Computed values

[MACE-MPA-0+D3(BJ) (machine-learned potential)] InGaPAs (Pmm2, No. 25): atomic volume = 24.3 Å^3/atom
[EAM (force field)] Ag3Cu4Al3 (P3m1, No. 156), +3% biaxial strain in the (0001) plane: atomic volume = 15.5 Å^3/atom
[DFT-PBEsol] δ-niobium nitride (remark: doubtful): atomic volume = 10.5 Å^3/atom [experiment: volume 10.52 Å³/atom (diffraction)]
[RPBE] FeRu (P4/mmm, No. 123) (remark: doubtful): atomic volume = 12.4 Å^3/atom